DFT results

formula	space group	case	functional	remark	result	expt.
MnCoPd3Ni3	P-4m2, tetragonal	ε_biax = +3% in the (100) plane, all other strains zero	DFT (PBEsol)	-	total magnetic moment per atom 1.08 Bohr magnetons per atom	-
Ga3AlAs3Sb	Cm, monoclinic	[010], [100] shear strain component = +3.6%	MACE-MPA-0 (machine-learned potential)	-	strain energy E_s 2.151 meV/atom; shear component of the stress tensor 0.773 GPa	-
rhombohedral graphite (carbon)	-	(0001) plane strained biaxially by +1%	DFT-LDA	-	lowest ω_opt(Γ) (< 0 if imaginary) 881.4 cm⁻¹	-
PdNi2	Immm, orthorhombic	under uniaxial strain of +0.75% in the [001] direction	WC	-	N(E) within ~0.2 eV of E_F 1.718 states/eV per atom; average band velocity magnitude at E_F 2.288 10⁵ m/s; spin polarization P close to the Fermi level -82.69 %; maximum site-projected spin moment 0.772 Bohr magnetons	-
LiFeMnO4	Imma	-	PBE+U	-	ΔH_f -1.96 eV/atom	-
tungsten ditelluride	-	nanosheet, in-plane uniaxial ε = -1.6%, ⊥ shortest lattice translation	DFT (PBEsol)	-	ionization potential (IP) 4.74 eV	-
HfVW	Imma, orthorhombic	-	DFT (PBE)	-	N(E) within ~0.2 eV of E_F 1.242 states/eV per atom	-
Pb2WMoO8	I-4, tetragonal	(100) plane strained biaxially by +3%	DFT (PBE)	doubtful	CBM effective mass 1.21 m_e	-
trigonal Se	P3221	-	HSE06 hybrid DFT	-	theoretical bandgap 1.62 eV	band gap = 1.74 eV
CuAgInSn	P3m1	+1% biaxial strain in the (10-10) plane	DFT-LDA	-	atomic volume 20.3 A^3/atom	-
Ge3Si3N8	P3, trigonal	(11-20) plane strained biaxially by +2%	PET-OMAD-S (machine-learned potential)	-	atomic volume 11.7 A^3/atom	-
Al	Im-3m	-	CHGNet 0.3.0 (machine-learned potential)	-	energy relative to fcc 20.56 meV/atom	-
Y2PdInGe4	P4/mmm, tetragonal	-	DFT (PBEsol)	-	theoretical density 7.437 g/cc; average nearest-neighbor distance 2.935 Å; a 4.372 Å; c 8.056 Å; average Ge-site bond length (12 nearest neighbors) 3.013 Å	-
HfSnS4	-	sheet	r2SCAN meta-GGA	-	ionization potential (IP) 6.96 eV	-
SnPt4Se10	-	sheet, +2% biaxial strain in its plane	DFT (PBEsol)	-	ionization potential (IP) 5.54 eV	-
TiSSe	P63mc, hexagonal	-	DFT (PBEsol)	doubtful: it includes the strain energy of another functional's geometry	relative energy taking the P-6m2 atomic ordering with 0% unlike-species pairs as zero -15.38 meV/atom	-
Ba2SnPbO6	P4/mmm, tetragonal	-	DFT (PBEsol)	-	atomic volume 14.8 A^3/atom	-
zinc blende beryllium selenide	-	under uniaxial strain of -2% in the [110] direction	GFN1-xTB (tight binding)	-	atomic volume 16.8 A^3/atom	-
tetragonal PTO	-	under 4 GPa	AM05	-	reciprocal of the direction-averaged inverse hole effective mass 0.425 m_e	-
In2GaAsSb2	Imm2	+3.6% biaxial strain in the (010) plane, other dimensions held	r2SCAN meta-GGA	-	lowest ω_opt(Γ) (< 0 if imaginary) 45.70 cm⁻¹	-
WNbTe4	-	nanosheet, biaxially strained in plane by +4%	DFT-LDA	-	N(E) within ~0.2 eV of E_F 0.681 states/eV per atom	-
BaCo2Bi2O	P4/mmm, tetragonal	-	MACE-MPA-0 (machine-learned potential)	-	lowest ω_opt(Γ) (< 0 if imaginary) -140.0 cm⁻¹	-
24R-silicon carbide	-	ε_biax = +3% in the (0001) plane, all other strains zero	mBJ	-	CBM effective mass 0.46 m_e	unstrained SiC (phase not stated): electron mass = 0.6 m_e
BaFe2S4	P6322	-	DFT (PBEsol)	-	total magnetic moment per atom 0.00 Bohr magnetons per atom	-
silver(I) oxide	Fm-3m, cubic	-	MACE-MPA-0 (machine-learned potential)	-	atomic volume 15.9 A^3/atom	Ag2O (Pn-3m): volume = 17.50 Å³/atom (diffraction)
InGaNAs	P3m1	-	PET-OMat-S (machine-learned potential)	without LO-TO splitting	highest-frequency Γ mode without LO–TO splitting 507 cm⁻¹	-
Si2GeC	P-4m2, tetragonal	under uniaxial strain of -0.8% in the [110] direction	PET-OMat-S (machine-learned potential)	-	atomic volume 15.3 A^3/atom	-
Sb2SSeI2	Pmn21, orthorhombic	(001) plane strained biaxially by -3%	PET-MAD-S 1.6+D3(BJ) (machine-learned potential)	-	atomic volume 30.3 A^3/atom	-
ScGa2AlN4	Pm	+2% uniaxial strain along [010]	DFT (PBE)	-	atomic volume 12.3 A^3/atom	-
RuCuGa6	P-6m2, hexagonal	-	PET-OMat-S (machine-learned potential)	-	second-order elastic constant C11 84.13 GPa; second-order elastic constant C12 131.2 GPa; second-order elastic constant C13 58.34 GPa; second-order elastic constant C33 125.8 GPa; second-order elastic constant C44 5.54 GPa	-
antiperovskite Sc3InN	Pm-3m	-	PET-MAD-S 1.6 (machine-learned potential)	without LO-TO splitting	highest-frequency Γ mode without LO–TO splitting 452 cm⁻¹	-
Zr3WRu2Si3	Amm2, orthorhombic	(100) plane strained biaxially by +1.5%	DFT (PBE)	-	atomic volume 16.6 A^3/atom	-